{"formula": "V2MoRe", "sg": "F-43m", "case": "on the lattice of V2MoCr", "xc": "DFT-r2SCAN", "remark": "without LO-TO splitting", "highest optical phonon frequency at Γ [cm-1]": 337}
{"formula": "Cd3Zn2Te5", "sg": "I-4m2, tetragonal", "xc": "PET-OMat-S (machine-learned potential)", "bulk modulus [GPa]": 37}
{"formula": "B7P4Sb3", "sg": "R3m, rhombohedral", "xc": "DFT-r2SCAN", "cell volume per atom [A^3/atom]": 14}
{"formula": "Ti2Hf2Se3S5", "sg": "P1, triclinic", "xc": "HISS", "remark": "doubtful: it includes the strain energy of another functional's geometry", "mixing energy relative to HfTiS4 and HfTiSe4 in the C2/c structure [meV/atom]": 0.513}
{"formula": "wurtzite BP", "sg": "P63mc, hexagonal", "case": "+3% uniaxial strain along [11-20]", "xc": "DFT-r2SCAN", "calculated direct gap E_g,dir [eV]": 2.563, "experiment": "BP (F-43m): smallest direct gap = 4.25 eV (film, photo- and electroreflectance)"}
{"formula": "CaSrO4", "sg": "C2, monoclinic", "case": "-3% biaxial strain in the (001) plane", "xc": "DFT (LDA)", "cell volume per atom [A^3/atom]": 13}
{"formula": "MgHfN2", "sg": "I41/amd", "case": "+3.6% uniaxial strain along [100]", "xc": "DFT-PBEsol", "strain energy [meV/atom]": 14.71, "uniaxial tensile stress (negative in compression) [GPa]": 11.36}
{"formula": "hexagonal LiO", "sg": "P63/mmc", "case": "-1% biaxial strain in the (11-20) plane", "xc": "HISS", "calculated direct gap E_g,dir [eV]": 5.708, "experiment": "unstrained LiO (P63/mmc): optical gap = 3.0 eV (powder, 295 K, UV/Vis diffuse reflectance)"}